We ran r2SCAN-L on pyrochlore Lu₂V₂O₇ (6 GPa) and found that its density of states within about 0.4 eV of the Fermi energy is 0.287 states/eV per atom, its spin polarisation near the Fermi level is 99.13 % and its largest local spin magnetic moment μ_spin is 0.980 μB. Experiment gives Lu2V2O7 (Fd-3m) at ambient pressure an ordered moment of 0.97 μB (powder, for V, 5 K, SQUID saturation moment per V).

We ran DFT-r2SCAN on molybdenum diarsenide [C2/m] (applied [001]–[010] shear of +4.5%) and found that its mean NN distance is 2.534 Å, its shortest Mo–neighbor distance in the first coordination shell is 2.555 Å and its maximum distance from Mo to its first-shell neighbors is 3.327 Å.

We ran DFT-HSE06 on ZrNb2Mo [P4/mmm] and found that its average volume per atom is 18.4 Å^3/atom.

We ran DFT-r2SCAN on CsGaSe2 [C2/c] and found that its theoretical density is 4.278 g/cm³, its mean NN distance is 2.768 Å, its unit-cell edge length a is 7.759 Å, its b is 12.69 Å, its c is 6.196 Å and its lattice parameter β (conventional cell) is 113.5 °. In experiments on CsGaSe2 (C2/c), a = 11.048 Å (293 K, powder X-ray diffraction, on the paper's own axes).

We ran MS-B86bl on In4As3Sb [P-4m2] and found that its average volume per atom is 30.6 Å^3/atom.

When ordered Zn₀.₅Cd₀.₅I₂ [P222₁] is calculated with DFT-PBEsol, the average volume per atom is 38.8 Å^3/atom.

We ran MS2 on TaNbAl6 [P4/mmm] (on the lattice of TaNbW6) and found that its calculated energy band gap is 0.00 eV.

We ran DFT-PBEsol on TiNb₂TaC₄ [Pmmm] and found that its average volume per atom is 10.7 Å^3/atom.

When Ba₂HfTiRh₂Sb₄ [C222] is calculated with DFT-HSE06, the calculated energy band gap is 0.00 eV.

We ran HSEsol on PtNiCuAl₃ [P4mm] and found that its average volume per atom is 12.9 Å^3/atom.

We ran DFT (LDA) on InGaP2 [Pmc21] and found that its ΔHf is -0.30 eV per atom.

We ran DFT-r2SCAN on YRhAuCu [Pmmm] (on the lattice of YRhAuAg) and found that its e-ph coupling constant is 0.119 and its electron mean free path at 300 K is 33.95 nm.